Computed values

crystal; space group; system; method; remark; result; experiment
Cd5HgS3Te3; Cm; -; r²SCAN; -; E_form -0.56 eV atom⁻¹; -
tetragonal MgZn4STe4; I-4m2, tetragonal; +4.5% uniaxial strain along [110]; HSEsol; -; theoretical band gap Eg 1.96 eV; -
orthorhombic HfGeO4; Cmmm, orthorhombic; -1.2% biaxial strain in the (100) plane; HSE06+BSE; -; "spectral reflectance at 589 nm 12.55 %; refractive index n (λ = 589 nm) 2.097"; -
tetragonal Co2WSi3; P-4m2, tetragonal; -; r²SCAN; -; E_form -0.31 eV atom⁻¹; -
trigonal RhPt6Ag3; P3m1, trigonal; -; GGA-PBEsol; -; theoretical band gap Eg 0.00 eV; -
hexagonal ordered Mg0.875Cd0.125; P-6m2, hexagonal; -; r²SCAN; -; bulk elastic modulus 43 GPa; -
triclinic Ti4CoNi3; P-1, triclinic; P-1 order with 50% unlike pairs; GGA-PBEsol; -; V/N 13.1 Å³ per atom; -
orthorhombic LiO2Cl; Cmcm, orthorhombic; -; LDA; "doubtful: it relaxed to a cell whose proportions differ from the given one's by over 8%; without LO-TO splitting"; ω_max(Γ) 786 cm^-1; -
orthorhombic Mg3In2Si3; Immm, orthorhombic; -; WC; doubtful: it includes the strain energy of another functional's geometry; E_form 0.04 eV atom⁻¹; -
trigonal CaBeSbH; P3m1, trigonal; -; HSE; -; V/N 17.3 Å³ per atom; -
triclinic C5H13N3O3; P-1, triclinic; -2% biaxial strain in the (001) plane; r2SCAN+rVV10; -; "E_strained − E_unstrained 1.162 meV/atom; average in-plane normal stress (+ tensile, − compressive) -1.053 GPa"; -
orthorhombic PdSn3; Cmce, orthorhombic; +3% biaxial strain in the (100) plane; PET-OMat-S (machine-learned potential); -; V/N 24.4 Å³ per atom; unstrained PdSn3 (Cmce): volume 22.45 Å³/atom (diffraction)
Mo8Ru; I4/mmm; -; SevenNet-0 (machine-learned potential); -; bulk elastic modulus 257 GPa; -
rhombohedral Al6N5Sb; R3, rhombohedral; -; GGA-PBEsol; -; lowest ω_opt(Γ) (< 0 if imaginary) 124.4 cm^-1; -
Pb3SnMgTe5; R3m; -; GGA-PBEsol; -; average electron effective mass 0.17 m₀; -
tetragonal PtZn3; I4/mmm, tetragonal; -; GGA-PBEsol; -; "average DOS within approximately ±0.2 eV of the Fermi level 0.229 states/eV per atom; ⟨vF⟩ 9.766 10⁵ m/s; GH 58.40 GPa; Hill-averaged Young's modulus 155.5 GPa; elastic tensor component C11 200.3 GPa; elastic tensor component C12 154.8 GPa"; -
monoclinic HfVSe4; P2_1/m, monoclinic; spins ferromagnetic; LDA; -; theoretical band gap Eg 0.00 eV; -
PbSn2Te3; P-3m1; -; WC; -; theoretical band gap Eg 0.20 eV; -
trigonal BaMoWO6; P312, trigonal; -; r²SCAN; -; V/N 15.5 Å³ per atom; -
Pb4ZnS5; R-3m; -; PET-MAD-S 1.6 (machine-learned potential); -; E_form -0.66 eV atom⁻¹; -
monoclinic Pb2H2Cl4; P2_1/c, monoclinic; -; r2SCAN+rVV10; -; "calculated density 4.480 g/cm³; avg. NN distance rNN 1.976 angstrom; lattice parameter along the a axis 8.974 angstrom; b-axis length 5.713 angstrom; c lattice constant 9.267 angstrom; β (conventional cell) 119.4 degrees"; -
WAg; Pm-3m; at 12 GPa; GGA-PBEsol; without LO-TO splitting; ω_max(Γ) 177 cm^-1; -
B2 CoFe; Pm-3m; -0.8% uniaxial strain along [001]; HSE; -; "average DOS within approximately ±0.2 eV of the Fermi level 0.160 states/eV per atom; spin polarization P close to the Fermi level 45.68 %; largest local spin magnetic moment μ_spin 3.285 μ_B"; unstrained CoFe (Pm-3m): ordered moment 2.8 μB (for Fe, ordered alloy, approximate, neutron diffraction and magnetization)
tetragonal Sc2CoIn8; P4/mmm, tetragonal; -; MACE-MPA-0 (machine-learned potential); -; bulk elastic modulus 65 GPa; -
triclinic C8H6N2O2S4; P-1, triclinic; -; rVV10; -; theoretical direct gap Eg,dir 1.103 eV; -
Y3SiN; Pm-3m; -; PET-OMat-S (machine-learned potential); -; "GH 57.50 GPa; Hill-averaged Young's modulus 142.7 GPa; elastic tensor component C11 194.7 GPa; elastic tensor component C12 40.57 GPa; elastic tensor component C44 47.20 GPa; Poisson's ratio (Hill) 0.241"; -
Sb4S3; R-3m; -1.5% biaxial strain in the (0001) plane; r2SCAN+D3(BJ); -; strain along the (0001) plane normal 2.692 %; -
Ti3WCu2; P4/mmm; -; OFR2; -; V/N 14.7 Å³ per atom; -
D019 Ni3In; -; at 12 GPa; HSE; -; "average DOS within approximately ±0.2 eV of the Fermi level 0.372 states/eV per atom; spin polarization P close to the Fermi level -28.18 %; largest local spin magnetic moment μ_spin 0.621 μ_B"; -
monoclinic BaSrLaBiO6; Cm, monoclinic; on the lattice of BaSrLaTaO6; evGW0@r2SCAN; -; theoretical band gap Eg 4.28 eV; -
tetragonal ScAsSb; P4/nmm, tetragonal; -; TM; doubtful; average DOS within approximately ±0.2 eV of the Fermi level 0.593 states/eV per atom; -
XeC2O4F2; C2/m; at 1.5 GPa; LDA; -; theoretical direct gap Eg,dir 3.017 eV; -